compound; symmetry; system; method; remark; result; measured
YTiSi; P4/nmm; Al substituting for Si, 25% Al; PBEsol; -; N(E) within ~0.4 eV of E_F 1.164 states/eV per atom; -
Hf₅NbC₂N₄; P3̄m1; -; revPBE; -; N(E) within ~0.4 eV of E_F 0.290 states/eV per atom; -
Ga2AlAs2N; Pm; -; PBEsol; -; "N(E) within ~0.4 eV of E_F 0.107 states/eV per atom; ΔE_mix vs. Pm Ga₂AlN₃ and Pm Ga₂AlAs₃ 228.3 meV atom⁻¹"; -
hcp Re; P6₃/mmc; -; r2SCAN; -; N(E) within ~0.4 eV of E_F 0.790 states/eV per atom; -
Zr₂Pt₃S₃Se₇; P3m1; neutral Zr-site vacancy (next to 6 Se), supercell of 45 atoms; r²SCAN+D3(BJ); -; N(E) within ~0.4 eV of E_F 0.263 states/eV per atom; -
FeCuIr₄Se₈; F4̄3m; neutral Se-site vacancy (next to 1 Fe and 3 Ir), supercell of 28 atoms; PBE; not the ground state; "N(E) within ~0.4 eV of E_F 0.500 states/eV per atom; spin polarization near E_F -21.22 %; net spin magnetisation per cell 7.614 Bohr magnetons; highest spin moment of any atom 3.014 Bohr magnetons"; -
HfZrAl₆; Cmcm; -; AM05; doubtful; N(E) within ~0.4 eV of E_F 0.258 states/eV per atom; -
Ru₁₁Pt; Pmm2; -; PBE; -; "N(E) within ~0.4 eV of E_F 0.908 states/eV per atom; arithmetic mean of the Voigt and Reuss shear moduli 177.7 GPa; Hill-averaged Young's modulus 447.0 GPa; polycrystalline Poisson's ratio ν (Hill average) 0.258"; -
BaPtSb; P6̄m2; neutral Pt-site vacancy, supercell of 24 atoms; PBE; doubtful; N(E) within ~0.4 eV of E_F 0.556 states/eV per atom; -
Ga₄PAsSb₂; P1; neutral As-site vacancy, supercell of 32 atoms; PBEsol; -; N(E) within ~0.4 eV of E_F 0.202 states/eV per atom; -
face-centered cubic Li; -; -; PBEsol; -; "N(E) within ~0.4 eV of E_F 0.494 states/eV per atom; isotropically averaged Drude plasma energy 6.652 eV; direction-averaged ρλ 9.330 10⁻¹⁶ Ω m²"; Li (Im-3m): plasma energy = 6.4 eV (by fitting optical data)
TaNbVC₂N; Pm; -; PBE; -; N(E) within ~0.4 eV of E_F 0.484 states/eV per atom; -